Calculated properties

When SrMgS2 (space group P4/mmm) is calculated with DFT (r2SCAN), the unit-cell edge length a is 4.040 Å, the unit-cell parameter c is 5.702 Å, the theoretical density is 3.141 g/cm3 and the mean NN distance is 2.851 Å.
We ran rev-vdW-DF2 on AuTlI₄ (space group P2₁/c, no. 14) and found that its unit-cell edge length a is 8.251 Å, its b is 4.866 Å, its unit-cell parameter c is 13.85 Å, its theoretical density is 6.315 g/cm3, its mean NN distance is 2.803 Å and its β (conventional cell) is 120.7 deg.
We ran DFT (PBE) on Ni₃Sn₄ (space group C2/m, no. 12) (at 3 GPa) and found that its unit-cell edge length a is 12.19 Å, its b is 4.061 Å, its unit-cell parameter c is 5.229 Å, its theoretical density is 8.660 g/cm3, its mean NN distance is 2.589 Å and its shortest Ni–X distance (X in the first shell) is 2.534 Å. Experimentally, Ni3Sn4 (C2/m) has a = 12.214, b = 4.06, c = 5.219 Å (diffraction, on the paper's own axes). Experimentally, Ni3Sn4 (C2/m) at ambient pressure has a density of 8.65 g/cm³ (298 K).
We ran DFT (r2SCAN) on Sc5Al2P7 (space group C2/m) (+1% biaxial strain in the (010) plane) and found that its unit-cell edge length a is 11.91 Å, its b is 5.251 Å, its unit-cell parameter c is 8.340 Å, its theoretical density is 3.182 g/cm3, its mean NN distance is 2.577 Å and its shortest P–X distance (X in the first shell) is 2.504 Å.